{"formula": "Ca2AgAu4Sb3", "sg": "P-4m2", "xc": "HSE", "average volume per atom [Å³ per atom]": 23.9}
{"formula": "GaSb3As4", "sg": "P-3m1", "xc": "MS-B86bl", "average volume per atom [Å³ per atom]": 23.3}
{"formula": "Hf6ZrTiRh4", "sg": "I4mm", "xc": "HISS", "average volume per atom [Å³ per atom]": 18.2}
{"formula": "SrAlGaPo4", "sg": "I222", "xc": "HISS", "average volume per atom [Å³ per atom]": 35.8}
{"formula": "CaBi", "sg": "P63/mmc", "xc": "DFT-LDA", "average volume per atom [Å³ per atom]": 32.6}
{"formula": "CuHg2AlTeS3", "sg": "P1", "xc": "r²SCAN", "average volume per atom [Å³ per atom]": 24.0}
{"formula": "NiAs-type MgSe", "sg": "P6_3/mmc", "xc": "PET-OMAD-S+D3(BJ) (machine-learned potential)", "average volume per atom [Å³ per atom]": 19.5}
{"formula": "CoPdNi2", "sg": "R3m", "case": "+2.4% (0001) biaxial strain", "xc": "GGA-PBEsol", "average volume per atom [Å³ per atom]": 12.0}
{"formula": "Mg2ZrN2", "sg": "P-3m1", "case": "-3% [0001] uniaxial strain", "xc": "PET-OMat-S (machine-learned potential)", "average volume per atom [Å³ per atom]": 13.5}
{"formula": "MgAg2SiTe4", "sg": "I-42m", "case": "-3% (100) biaxial strain", "xc": "HSE", "average volume per atom [Å³ per atom]": 30.7}
{"formula": "SrAlGaB2O7", "sg": "R3", "case": "-1.5% biaxial strain in the (0001) plane", "xc": "GGA-PBEsol", "average volume per atom [Å³ per atom]": 14.0}
{"formula": "MgAl2GeN4", "sg": "Pm", "xc": "mBEEF", "average volume per atom [Å³ per atom]": 10.9}
{"formula": "CdZn5S3Te3", "sg": "P3m1", "xc": "vdW-DF3-opt1", "average volume per atom [Å³ per atom]": 24.6}
{"formula": "CaMg2Sb2", "sg": "P-3m1", "case": "pressurized to 6 GPa", "lab value": "CaMg2Sb2 (P-3m1) at ambient pressure: volume 28.51 Å³/atom (diffraction)", "xc": "DFT-LDA", "average volume per atom [Å³ per atom]": 24.1}
{"formula": "Rb2NbSeBr3F2", "sg": "Fmm2", "xc": "DFT-LDA", "average volume per atom [Å³ per atom]": 26.5}
{"formula": "BaPbHf2O6", "sg": "Imm2", "xc": "HSE", "average volume per atom [Å³ per atom]": 14.5}
{"formula": "CaO", "sg": "P6_3/mmc", "lab value": "CaO (Fm-3m): volume 13.92 Å³/atom (298 K, diffraction)", "xc": "r²SCAN+D4", "average volume per atom [Å³ per atom]": 13.6}
{"formula": "Cs2SI4", "sg": "I4/mmm", "xc": "HSE", "average volume per atom [Å³ per atom]": 53.3}
{"formula": "AlGa2P3Ge3S3", "sg": "P31m", "xc": "PET-OMat-S+D3(BJ) (machine-learned potential)", "average volume per atom [Å³ per atom]": 21.1}
{"formula": "TaPbP", "sg": "P4/nmm", "xc": "SG4", "average volume per atom [Å³ per atom]": 19.7}
{"formula": "ScCoSi", "sg": "P4/nmm", "xc": "optB88-vdW+U", "average volume per atom [Å³ per atom]": 15.1}
{"formula": "BaInAlGe2", "sg": "P3m1", "xc": "rev-vdW-DF2", "average volume per atom [Å³ per atom]": 27.7}
{"formula": "D022 TaAl3", "lab value": "volume 15.75 Å³/atom (293 K, diffraction)", "xc": "optB86b-vdW", "average volume per atom [Å³ per atom]": 15.8}
{"formula": "La2PSe", "sg": "R-3m", "xc": "r²SCAN+D3(BJ)-ATM", "average volume per atom [Å³ per atom]": 27.9}
{"formula": "BaCaTe2", "sg": "R3m", "xc": "GGA-PBEsol", "average volume per atom [Å³ per atom]": 36.2}
{"formula": "LiHg2BSe4", "sg": "I-4", "case": "-3% (001) biaxial strain", "xc": "PET-MAD-S 1.6 (machine-learned potential)", "average volume per atom [Å³ per atom]": 22.5}
{"formula": "WTi2Ru5", "sg": "Fmm2", "xc": "GGA-PBEsol", "average volume per atom [Å³ per atom]": 14.1}
{"formula": "zinc blende SiGe", "case": "pressurized to 3 GPa", "xc": "GFN1-xTB (tight binding)", "average volume per atom [Å³ per atom]": 22.3}
{"formula": "CsLiPdF6", "sg": "P312", "xc": "r²SCAN", "average volume per atom [Å³ per atom]": 17.5}
{"formula": "Ni2Si", "sg": "Fm-3m", "lab value": "Ni2Si (P63/mmc): volume 10.51 Å³/atom (diffraction)", "xc": "HSE", "average volume per atom [Å³ per atom]": 12.0}
{"formula": "wurtzite MnO", "lab value": "volume 13.26 Å³/atom (diffraction)", "xc": "GGA-PBEsol", "remark": "not the ground state", "average volume per atom [Å³ per atom]": 13.3}
{"formula": "BaSr5SO3Te2", "sg": "Cm", "xc": "r²SCAN", "average volume per atom [Å³ per atom]": 26.3}